* Ti2CSi (Pmc21): r²SCAN+D3(BJ) energy of formation -0.60 eV/atom
* V-Pd compound V3Pd4 (P6/mmm): PBEsol volume 13.8 Å³/atom
* Al4N3P (P3m1), at 3 GPa: MACE-MPA-0 (machine-learned potential) volume 12.6 Å³/atom
* PdGe2TeS4Se (P1): rVV10 shear modulus (Hill average) 19.83 GPa, Young's modulus (Hill average) 50.76 GPa, Poisson's ratio (Hill average) 0.280
* spinel In2CdO4, +2.4% biaxial strain in the (111) plane: DD-RSH-CAM theoretical smallest direct gap 3.506 eV
* NaAlPH (P63mc): HSE06 theoretical band gap 3.17 eV
* BaRaCaSeO6 (F-43m): vdW-DF2 volume 15.4 Å³/atom
* CdMg2Te2Se (Cmc21): PET-OMAD-S (machine-learned potential) shear modulus (Hill average) 12.39 GPa, Young's modulus (Hill average) 33.64 GPa, highest zone-centre vibration of the computed cell 270.2 cm⁻¹, energy of mixing from Mg2CdTe3 and Mg2CdSe3 in the Cmc21 structure 15.61 meV/atom, Poisson's ratio (Hill average) 0.358, longitudinal speed of sound in a polycrystal 3.574 km/s
* Ti-Mn-Pd compound Ti3Mn2Pd (P4/mmm): PBEsol volume 13.5 Å³/atom
* CsK2InCl6 (R3): LDA theoretical band gap 3.67 eV
* Mo-Pt compound MoPt2 (Immm), +1.6% biaxial strain in the (100) plane: HISS lowest optical phonon at the zone centre (negative if imaginary) 108.7 cm⁻¹
* Sc3GaN4 (scandium gallium nitride) (I4/mmm), at 2.5 GPa: HSE06 theoretical band gap 1.61 eV
* zinc-blende GaAs (F-43m): PBEsol+D3 volume 22.8 Å³/atom; vs measured: volume 22.59 Å³/atom (diffraction)
* Cu2SiTeS2 (Cc): r2SCAN theoretical band gap 0.00 eV
* YZrF6 (yttrium zirconium fluoride) (Fm-3m), on the lattice of ScZrF6: r2SCAN mean distance to the nearest neighbour 2.032 Å, mean distance from the Y site to its 6 nearest neighbours 2.101 Å
* SrPbF6 (strontium lead fluoride) (R-3): PBEsol (remark: without LO-TO splitting) top optical phonon 502 cm-1
* LiTaF6 (C2/m): PBEsol lowest optical phonon at the zone centre (negative if imaginary) 16.01 cm⁻¹, mean electronic relative permittivity 2.065, long-wavelength refractive index (mean over directions) 1.437
* Cd2AgTlF4Cl2 (I4mm), at 1 GPa: PBEsol volume 19.7 Å³/atom
* Ac2SH4 (R-3m): HSE06 (remark: doubtful) mean electron mass 0.65 m_e
* Mo-Cu-Ag compound Mo2Cu3Ag3 (Amm2): MACE-MPA-0 (machine-learned potential) energy of formation 0.57 eV/atom
* InAlS2 (indium aluminum sulfide) (Cc): PET-OMAD-S (machine-learned potential) shear modulus (Hill average) 19.55 GPa, Young's modulus (Hill average) 49.25 GPa, Poisson's ratio (Hill average) 0.259, longitudinal speed of sound in a polycrystal 4.039 km/s, transverse speed of sound in a polycrystal 2.302 km/s, elastic Debye temperature 267.2 K
* Y6C2NO3 (C2/m), at 6 GPa: r2SCAN lattice constant a 5.966 Å, lattice constant b 10.34 Å, lattice constant c 5.933 Å, density 5.969 g/cm³, mean distance to the nearest neighbour 2.417 Å, shortest distance from O to its first shell of neighbours 2.451 Å
* Hg4S2SeTe (Cm): PBEsol (remark: without LO-TO splitting) top optical phonon 197 cm-1
* Zr-Pd-Cu compound ZrPdCu4 (F-43m): HSE06 lowest optical phonon at the zone centre (negative if imaginary) 99.11 cm⁻¹
* Sr2OPo (P4/nmm), +3% shear strain between [001] and [110]: PBEsol energy relative to the unstrained cell 1.124 meV/atom, shear stress 0.444 GPa
* Ta-Mo-Zn-Pt compound TaMoZnPt (Pmmm): PBEsol+DMFT largest lasting moment of a d shell in the paramagnet 0.184 μB, largest instantaneous moment of a d shell 1.741 μB, mass enhancement of the quasiparticles 1.106
* TiNiSi4 (R-3m): PBEsol phonon-limited resistivity at 300 K 30.7 μΩ cm
* CdCu2SiSe2Te2 (C2): HISS+SOC theoretical smallest direct gap 1.699 eV, hole mass (harmonic mean over directions) 0.258 m_e
* Cu-Ni-Sn compound Cu3Ni3Sn2 (Fmmm), -1.5% biaxial strain in the (100) plane: PBEsol lowest optical phonon at the zone centre (negative if imaginary) 73.61 cm⁻¹
* ScAlN2 (scandium aluminum nitride) (P3m1), +2% biaxial strain in the (11-20) plane: RS-DDH theoretical smallest direct gap 4.481 eV
* W-Rh compound WRh2 (Cmcm): PBEsol density of states within about 0.2 eV of the Fermi level 0.645 states/eV per atom, shear modulus (Hill average) 160.3 GPa, Young's modulus (Hill average) 411.9 GPa, Poisson's ratio (Hill average) 0.285, longitudinal speed of sound in a polycrystal 5.897 km/s, transverse speed of sound in a polycrystal 3.235 km/s
* Ca3SeSiC2 (Cmmm): vdW-DF-C09 energy of formation -0.26 eV/atom